* TiTaFePt [F-43m]: r2SCAN+rVV10 atomic volume 15.2 A^3/atom
* Mn2HfZr2S8 [C2/m]: DFT-PBEsol average DOS within approximately ±0.4 eV of the Fermi level 0.249 states/eV per atom, DOS spin polarization near EF 5.62 %, largest on-site spin moment 3.934 μ_B
* BaCaTa2O6 [P4/mmm]: mBEEF atomic volume 13.2 A^3/atom
* C7H6ClNO2 [P-1], pressurized to 3 GPa: HSE06+D3 lattice parameter a 3.539 angstrom, b-axis length 5.376 angstrom, c-axis length 16.57 angstrom, crystallographic density Dx 1.844 g cm⁻³, mean nearest-neighbour distance 1.194 angstrom, shortest H–neighbor distance in the first coordination shell 1.078 angstrom; vs measured: C7H6ClNO2 (P-1): a = 3.872, b = 5.807, c = 17.372 Å (single crystal, 293 K, single-crystal X-ray diffraction, on the paper's own axes)
* Cs2Mg2KTlTe4 [Cm]: hybrid DFT (HSE06) calculated Eg^dir 2.546 eV, direction-averaged hole mass mh (harmonic mean) 0.742 m_e
* BaMnSb2 [P4/nmm], fixed SrMnSb2 cell: DFT (r2SCAN) mean nearest-neighbour distance 3.009 angstrom, average distance from the Ba site to its 12 nearest neighbors 3.604 angstrom
* NbFe3 [Pm-3m], fixed VFe3 cell: DFT-PBEsol bulk modulus B 373 GPa
* Ga4AlInN6 [R3], (11-20) biaxial strain, ε∥ = +2%, ε⊥ = 0: GFN1-xTB (tight binding) energy difference ΔE with respect to the unstrained lattice 7.369 meV atom⁻¹, mean in-plane stress (negative in compression) 4.179 GPa
* Bi2In2Sb2Te9 [C2/m]: r2SCAN+D3(BJ) ΔHf -0.26 eV atom⁻¹
* TlSeS [P21/c], pressurized to 3 GPa: rev-vdW-DF2 (remark: doubtful: the cells may differ in a second way, such as a distortion that only some of them made, so their differences needn't come from the stated change) (V − V0)/V0 -14.16 %
* NiAgCu2 [P2/m]: DFT-PBEsol lowest zone-centre optic mode frequency (negative when imaginary) 80.80 cm⁻¹
* La2Pt3Ag3 [Amm2]: DFT (LDA) atomic volume 20.0 A^3/atom
* CaZr2Mo [P4/mmm]: DFT-PBEsol ΔHf 0.14 eV atom⁻¹
* Rh4CuAl5 [P4/mmm], (001)-plane biaxial strain: +2.4%: DFT-PBEsol energy difference ΔE with respect to the unstrained lattice 14.31 meV atom⁻¹, mean in-plane stress (negative in compression) 6.987 GPa
* C2H2N2S [Pnma]: DFT (LDA) direction-averaged hole mass mh (harmonic mean) 2.953 m_e
* MnNiSn [P63/mmc]: DFT-PBEsol atomic volume 14.4 A^3/atom
* UPdAs2 [P4/nmm]: DFT-PBEsol average DOS within approximately ±0.2 eV of the Fermi level 1.454 states/eV per atom, DOS spin polarization near EF 77.02 %, Voigt–Reuss–Hill shear modulus 63.42 GPa, E_VRH 164.1 GPa, C11 206.9 GPa, C12 127.6 GPa
* CdZn6Se7 [R3m], (0001)-plane biaxial strain: +1.5%: PET-OMat-S (machine-learned potential) atomic volume 25.0 A^3/atom
* Sn2CuO3 [Pmmn]: DFT (LDA) average DOS within approximately ±0.4 eV of the Fermi level 0.335 states/eV per atom
* Sc2TaC2 [C2/c]: DFT (r2SCAN) lattice parameter a 5.585 angstrom, b-axis length 9.775 angstrom, c-axis length 5.601 angstrom, crystallographic density Dx 6.727 g cm⁻³, mean nearest-neighbour distance 2.179 angstrom, angle between the a and c axes of the conventional cell 107.8 °
* Ag2CeN2 [P-3m1], (0001)-plane biaxial strain: +2.4%: DFT (r2SCAN) strain along the (0001) plane normal -3.439 %
* Li2SnP2 [P-3m1]: DFT-PBEsol average DOS within approximately ±0.2 eV of the Fermi level 0.152 states/eV per atom
* Nb2SnMoSe8 [Pmm2]: rev-vdW-DF2 average DOS within approximately ±0.4 eV of the Fermi level 0.645 states/eV per atom
* MoSe2 [C2/m], at 1.5 GPa: hybrid DFT (HSE06) calculated Eg 0.00 eV; vs measured: MoSe2 (layer-type, P63/mmc) at ambient pressure: band gap = 1.1 eV
* RbVS2 [R-3m]: r2SCAN+SOC largest on-site spin moment 1.882 μ_B, maximum absolute m_orb over all atomic sites 0.030 μ_B
* Rb2LiI3Br6 [C2/m]: hybrid DFT (HSE06) calculated Eg^dir 2.971 eV, direction-averaged hole mass mh (harmonic mean) 2.320 m_e
* Hf3TiC2S2 [P3m1]: TASK average DOS within approximately ±0.4 eV of the Fermi level 0.221 states/eV per atom
* MnNi6Zn [P-6m2], uniaxially strained by -3.6% along [1-100]: DFT (r2SCAN) lattice parameter a 4.925 angstrom, c-axis length 4.092 angstrom, crystallographic density Dx 8.882 g cm⁻³, mean nearest-neighbour distance 2.440 angstrom, shortest Ni–neighbor distance in the first coordination shell 2.422 angstrom, maximum first-shell bond length around nickel 2.654 angstrom
* YMn3Al9 [C2/m]: HISS calculated Eg 0.00 eV
* PbHgTe2 [C2/m]: SevenNet-0 (machine-learned potential) (remark: without LO-TO splitting) highest phonon wavenumber at q = 0 (without LO–TO splitting) 129 cm⁻¹
* Fe2Cr3O12 [P21/c], fixed Fe2Se3O12 cell: hybrid DFT (HSE06) largest on-site spin moment 4.147 μ_B
* Ir8Te5S7 [P1], (001)-plane biaxial strain: +2.4%: LAK atomic volume 20.3 A^3/atom